Simulation summary

formula  symmetry  case  method  remark  calculated band gap E_g [eV]  expt.
PdCoSi2 (001) surface  P21  slab thickness = 13.8 Å  DFT-r2SCAN  -  0.00  -
Mg2STe (010) surface  Cm  slab thickness = 6.5 Å  DFT-HSE06  -  3.25  -
rutile ZnF2  P42/mnm  -  PBE0@PBE  -  6.96  band gap 7.0 eV
lead zirconate titanate 50/50  P4mm  -  DFT-PBEsol  -  2.30  -
InAl2As3  Imm2  (010) surface, 6.2 Å film  HSEsol  -  0.75  -
YScAlN3  C2/m  -  DFT (LDA)  -  0.31  -
Fe3Al  Fm-3m  (110) surface, 4.1 Å film  DFT (LDA)  -  0.00  bulk Fe3Al (Fm-3m): band gap 0 eV (metallic, no gap)
InS  P63/mmc  -  PBE0@PBE  doubtful: the k-mesh, or the interpolation on it, may be too coarse  2.28  InS (Pnnm): band gap 1.9 eV (single crystal, 300 K, optical measurements)
wurtzite CdS  P63mc  (11-20) surface, 4.2 Å film  DFT-r2SCAN  -  2.75  bulk CdS (hexagonal, P63mc): band gap 2.42 eV
In2GaAl2As5  R3m  (11-20) surface, 4.2 Å film  DFT (LDA)  -  1.67  -
CuNi2Ir (110) surface  Pmmm  slab thickness = 8.4 Å  DFT-PBEsol  -  0.00  -
In6SbAs2P3  P31m  -  DFT-PBE  -  0.00  -